rVV10 gives InGa3TeSeS2 (space group Cm) a calculated electronic band gap of 0.21 eV.
N12-SX gives MgSnSe₂ (space group P3̄m1) a calculated electronic band gap of 0.68 eV.
r2SCAN-L predicts that Ni2Ga2Sn (space group P-3m1) (-3% biaxial strain in the (0001) plane) has a calculated electronic band gap of 0.00 eV.
DFT (r2SCAN) gives lithium bisulfide (space group Ama2) (on the lattice of LiHSe) a calculated electronic band gap of 3.94 eV.
hybrid DFT (HSE06) predicts that In₂SSe₂ (space group Cm) has a calculated electronic band gap of 1.80 eV.
hybrid DFT (HSE06) gives Ca₃Zn (space group Pm3̄m) (on the lattice of Ca3Mg) a calculated electronic band gap of 0.00 eV.
DFT (PBEsol) gives TeS (space group P1) (-2% biaxial strain in the (001) plane) a calculated electronic band gap of 0.44 eV.
hybrid DFT (HSE06) gives Sc2ZrN3 (space group Immm) (-1% uniaxial strain along [010]) a calculated electronic band gap of 0.00 eV.
DFT-LDA gives NbPd₂ (space group Immm) (at 2 GPa) a calculated electronic band gap of 0.00 eV.
r2SCAN+rVV10 gives TaV₂S₆ (space group R3̄) a calculated electronic band gap of 0.00 eV.
DFT (r2SCAN) predicts that Mg2Y3Al (space group P-3m1) (on the lattice of Mg2Y3In) has a calculated electronic band gap of 0.00 eV.
WC gives YSi₂TaO₈ (space group I4̄) a calculated electronic band gap of 3.36 eV.
HISS gives CdPtSn2O6 (space group Cmmm) (remark: doubtful) a calculated electronic band gap of 1.11 eV.
hybrid DFT (HSE06) predicts that NiAgCu₃ (space group Imm2) (-1.5% biaxial strain in the (001) plane) has a calculated electronic band gap of 0.00 eV.
hybrid DFT (HSE06) predicts that HgPb₃S₃Se (space group R3m) has a calculated electronic band gap of 1.02 eV.
hybrid DFT (HSE06) gives CuAgCdSnSTe₃ (space group P1) a calculated electronic band gap of 0.68 eV.
TASK gives Mg₂Cd₃Se₂Te₃ (space group Imm2) (at 2 GPa) a calculated electronic band gap of 2.55 eV.
HISS+SOC gives Ti2Mg (space group Cmcm) a calculated electronic band gap of 0.00 eV.
DD-RSH-CAM gives Rb₂MgSiS₄ (space group I4̄2m) a calculated electronic band gap of 5.70 eV.
DD-r2SCANH predicts that Sn₂PtS₃Se₃ (space group Cm) (+2% biaxial strain in the (001) plane) has a calculated electronic band gap of 1.45 eV.
hybrid DFT (HSE06) gives V₄NiPd (space group Cmmm) (-1.5% biaxial strain in the (001) plane) a calculated electronic band gap of 0.00 eV.
DFT (r2SCAN) predicts that AuNiO₂ (space group P6₃/mmc) (on the lattice of AuRhO2) has a calculated electronic band gap of 0.00 eV.
hybrid DFT (HSE06) predicts that W2Co3Cu (space group R-3m) has a calculated electronic band gap of 0.00 eV.
hybrid DFT (HSE06) gives Fe2Co3Pt (space group P4mm) (remark: doubtful: the cell isn't fully relaxed) a calculated electronic band gap of 0.00 eV.
LAK gives KTlLi₃I₅ (space group Cm) a calculated electronic band gap of 4.14 eV.
hybrid DFT (HSE06) predicts that ordered Hg₀.₅Zn₀.₅Te (space group P4̄m2) (+1.5% biaxial strain in the (001) plane) has a calculated electronic band gap of 0.90 eV.
RS-DDH gives GeSi₅C₆ (space group C222) (on the lattice of SnSi5C6) a calculated electronic band gap of 2.35 eV.
rev-vdW-DF2 gives Sr₂Pt₂Al (space group Immm) (on the lattice of Sr2Pt2Sn) a calculated electronic band gap of 0.00 eV.
r2SCAN0+SOC predicts that Sn3PtS6Se2 (space group P3m1) has a calculated electronic band gap of 1.76 eV.
GW (G0W0@HSE06) gives BeZn2Se3 (space group P3m1) (at 1 GPa) a calculated electronic band gap of 3.65 eV.
hybrid DFT (HSE06) gives Sc2AlN3 (space group I4/mmm) (+2% biaxial strain in the (001) plane, other dimensions held) a calculated electronic band gap of 1.37 eV.
DFT (r2SCAN) predicts that Ba3Sc2Cu2O5Se2 (space group I4/mmm) has a calculated electronic band gap of 1.97 eV. Measurements on it find a band gap of 3.05 eV (powder, diffuse reflectance).